Simulation summary

We ran r²SCAN on rhombohedral CsGeI₃ and found that its a is 8.444 Å, its unit cell dimension c is 10.83 Å, its mass density is 4.368 g/cm³, its average nearest-neighbor distance is 3.046 Å and its average distance d_avg from Cs to the 12 nearest atoms is 4.290 Å. When it is measured, a = 8.358, c = 10.61 Å (293 K, diffraction). When P substituting for C (next to 3 Mo and 3 Ti) in TiMo3Al2C2 in P3m1 (1 in 8) is calculated with GGA-PBEsol, the a is 3.048 Å, the unit cell dimension c is 13.39 Å, the average distance from the dopant site to its 6 nearest neighbors is 2.259 Å and the relative change in volume per atom is 2.781 %. When Ge2N2O in Cmc21 is calculated with GGA-PBEsol, the a is 9.375 Å, the b-axis lattice constant is 5.795 Å and the unit cell dimension c is 5.143 Å. Experimentally, Ge2N2O (Cmc21) has a = 9.312, b = 5.755, c = 5.105 Å (time-of-flight neutron diffraction, on the paper's own axes). When Cd substituting for Na in NaCrO2 in C2/m (1 in 8) is calculated with GGA-PBE, the a is 5.160 Å, the b-axis lattice constant is 3.039 Å, the unit cell dimension c is 5.721 Å, the average distance from the dopant site to its 6 nearest neighbors is 2.412 Å and the relative change in volume per atom is 2.462 %. We ran GGA-PBEsol on a B atom occupying a C lattice site (BC) in hexagonal Nb₅C₂N₃ in P6̄m2 (on 1 of 8 sublattice sites) and found that its a is 2.978 Å, its unit cell dimension c is 14.27 Å, its average distance from the dopant site to its 6 nearest neighbors is 2.257 Å and its relative change in volume per atom is 0.562 %. When Ga on a lattice site (GaIn) in bct In (3.7% Ga-doped) is calculated with GGA-PBE, the a is 3.445 Å, the unit cell dimension c is 4.571 Å, the average distance from the dopant site to its 12 nearest neighbors is 3.337 Å and the relative change in volume per atom is -0.961 %. When a Co atom occupying a Fe lattice site (CoFe) in marcasite-type FeSe₂ in Pnnm (on 1 of 8 sublattice sites) is calculated with GGA-PBEsol, the a is 4.744 Å, the b-axis lattice constant is 5.698 Å, the unit cell dimension c is 3.554 Å, the average distance from the dopant site to its 6 nearest neighbors is 2.360 Å and the relative change in volume per atom is 0.542 %. When trigonal Ga₂Al₄PAs₅ in P3m1 is calculated with GGA-PBEsol, the a is 3.989 Å and the unit cell dimension c is 19.52 Å.